Calculated properties

r²SCAN+rVV10 gives Ti5Ge2 in P21/m (no spin) a volume of 16.3 Å³ per atom.

r²SCAN+DMFT on the frontier bands at 600 K, paramagnetic predicts that Sr2MoO4 in P2_1/c has a gap of the paramagnet by DMFT on the frontier bands of 2.5 eV and a lasting local moment by DMFT on the frontier bands of 2 μB. Experiment gives Sr2MoO4 (I4/mmm) a band gap of 0 eV (a metal, no gap).

r2SCAN predicts that SrPtS3 in Pnma has a volume of 20.7 Å³ per atom.

HSE06 fit to orders, Monte Carlo predicts that ferric titanate (Fe2TiO5) in C2 (transition: Néel) has a Néel temperature by the fit to orders in HSE06 of 396 K.

r2SCAN predicts that the (10-14) surface of NaSrI3 in R-3 has a surface energy of 0.16 J/m².

r2SCAN predicts that Ba3Sn2 in P4_32_12 has a calculated band gap of 0.64 eV.

r2SCAN gives Sr2Gd2O5 in Pbam a formation energy of -3.36 eV per atom.

PBEsol+DMFT at 600 K with a fixed double counting gives InVMo2Se6 in P3m1 (double counting: fixed, bands: pbesol, kelvin: 600) a magnetic ions' share of the states at the poorer edge of the gap by DMFT, taken as 0 if there is no gap or a wide band sets it of 0.00 %.